Ga2Se5 (space group I4/m, No. 87), absolute temperature 600 K
functional: r2SCAN+rVV10
median free path (heat carriers): 26 nm
median speed (heat carriers): 2.0 km/s
median lifetime (heat carriers): 10 ps

GaCsCl4 (space group Pnma, No. 62)
functional: hybrid DFT (HSE06)
electronic permittivity: 2.54
refractive index: 1.60
birefringence: 0.008
reflectance below the gap: 0.053
electronic polarisability: 15.3 Å³ per formula unit

rhombohedral NdOF, absolute temperature 600 K
functional: DFT (r2SCAN)
lattice thermal conductivity within one 100 nm grain (a): 3.4 W/(m K)
lattice thermal conductivity within one 100 nm grain (b): 3.4 W/(m K)
lattice thermal conductivity within one 100 nm grain (c): 2.2 W/(m K)

ordered inverse spinel SnZn2O4 (space group P4122, No. 91)
functional: DFT (r2SCAN)
mean linear thermal expansion (100 K): 2.5 ppm/K
mean linear thermal expansion (200 K): 5.5 ppm/K
mean linear thermal expansion (300 K): 7.1 ppm/K
mean linear thermal expansion (400 K): 7.9 ppm/K
mean linear thermal expansion (500 K): 8.4 ppm/K
mean linear thermal expansion (700 K): 8.8 ppm/K

Hg3SiS2F6 (space group P-3m1, No. 164)
functional: hybrid DFT (HSE06)
electronic permittivity: 3.59
refractive index: 1.90
birefringence: 0.294
reflectance below the gap: 0.096
electronic polarisability: 22.5 Å³ per formula unit

UO4H2 (space group Cmce, No. 64), absolute temperature 300 K
functional: r2SCAN+rVV10
frequency below which heat is carried in 100 nm grains (50%): 60 cm-1
frequency below which heat is carried in 100 nm grains (90%): 210 cm-1

Zn2TeSe (space group P-4m2, No. 115)
functional: r2SCAN with spin–orbit coupling
undoped Seebeck coefficient (a, 900 K): -413 μV/K
undoped Seebeck coefficient (c, 900 K): -494 μV/K

Fe2P-type BaCl2
functional: r2SCAN+rVV10 and r2SCAN
largest shear thickness coupling k2: 11.6 %
largest clamped film e31f: 0.61 C/m²
largest harvesting figure: 4.5 GPa

Ca6HfS8 (space group Fm-3m), electrons
functional: r2SCAN with spin–orbit coupling
highest power factor over relaxation time (with a coefficient of at least 100 microvolt per K, 300 K): 9.6 ×10¹⁰ W/(m K² s)

Pd3Te2 (space group R32, No. 155)
functional: DFT (r2SCAN)
highest phonon energy: 25 meV

AuPrGe (space group P63mc, No. 186), mobile holes (h⁺)
functional: r2SCAN with spin–orbit coupling
remark: The undoped crystal's own electrons and holes change the coefficient by 10 μV/K or more up to 10²¹ per cm³ at 300 K, up to 10²¹ at 600 K and up to 10²¹ at 900 K, and the second set's often at heavier doping and lower temperature too. Those values, of which some even have their sign reversed, hang on the overlap, and on giving electrons and holes the same relaxation time. r2SCAN can close a real gap. In the DFT code and without spin-orbit coupling, HSE06 gives these bands no gap
Seebeck coefficient at 300 K (doping 1e+18 per cm³): -7 μV/K
Seebeck coefficient at 300 K (doping 1e+19 per cm³): -7 μV/K
Seebeck coefficient at 300 K (doping 1e+20 per cm³): -7 μV/K
Seebeck coefficient at 300 K (doping 1e+21 per cm³): 0 μV/K

MoCr2SiO6 (space group P1, No. 1), absolute temperature 600 K
functional: r2SCAN+U
frequency below which heat is carried (50%): 92 cm-1
frequency below which heat is carried (90%): 210 cm-1

2H-GaAgO2
functional: DFT (r2SCAN)
volume: 12 Å³/atom
expt.: GaAgO2 (Pna21): volume 13.59 Å³/atom (293 K, diffraction)

P2O5 (space group Fdd2)
functional: DFT (r2SCAN)
elastic constant (C11): 115 GPa
elastic constant (C12): 41.4 GPa
elastic constant (C13): 35.5 GPa
elastic constant (C22): 159 GPa
elastic constant (C23): 11.4 GPa
elastic constant (C33): 35.4 GPa

d-type CuKF3
functional: r2SCAN and HSE06
highest polar longitudinal frequency: 565 cm-1

BaAgSF (space group P4/nmm), electrons
functional: r2SCAN with spin–orbit coupling
Seebeck coefficient at 900 K (doping 1e+18 per cm³): -532 μV/K
Seebeck coefficient at 900 K (doping 1e+19 per cm³): -336 μV/K
Seebeck coefficient at 900 K (doping 1e+20 per cm³): -156 μV/K